DFT results

Compound  Space group  Case  experimental value  Theory  Result
BiMg2VO6  Cmcm  -  -  r2SCAN  calculated least direct gap 3.76 eV
MoCoGe  F-43m  elements: metals  -  r2SCAN  energy of the cheapest swap of two unlike atoms 0.17 eV
Sr3MgZnAs2Se2  R3m  (0001)-oriented surface  -  r²SCAN+rVV10  surface energy 0.78 J/m2
CsNbBAsO6  Pna21  -  -  r2SCAN  hole self-trapping energy 0.83 eV; depth of the self-trapped hole's level 2.03 eV
NdPaO4  P4/mmm  -  -  r2SCAN  energy above competing phases 28 meV/atom
MoSiO5  P2/c  (010)-oriented surface  -  r²SCAN+U+rVV10  ionization energy 8.12 eV
diyttrium tritelluride  C2/m  -  -  r²SCAN+rVV10  density 5.32 g/cm³; cohesive energy 4.84 eV/atom; states at Fermi level 0.034 per eV per atom
LaTa2O6  R32  neutral O vacancy, O-rich  -  r2SCAN  formation energy 6.63 eV
KC3ON4H  P21/c  -  -  HSE06  calculated band gap 3.53 eV
La6Sn6V5S22  P-1  -  -  r²SCAN+rVV10  shear modulus 26 GPa; Young's modulus 67 GPa
KBa7Sr7Cm(O2)16  P1  -  -  r2SCAN  formation energy -2.03 eV/atom
BaCuN  C2/c  -  -  r2SCAN  shear modulus 23 GPa; Young's modulus 60 GPa
Be2(BO3)F  Pbca  neutral O vacancy  -  r2SCAN  change of the net moment by a vacancy 0.00 μB
Pt8Ge  I4/mmm  (100) surface  -  r2SCAN  surface energy 1.68 J/m2
calcite-type aluminium orthoborate  R-3c  -  volume = 7.91 Å³/atom (diffraction)  HSEsol  volume 7.8 Å³/atom
TaAu2  P4/nmm  -  -  r2SCAN  bulk modulus 176 GPa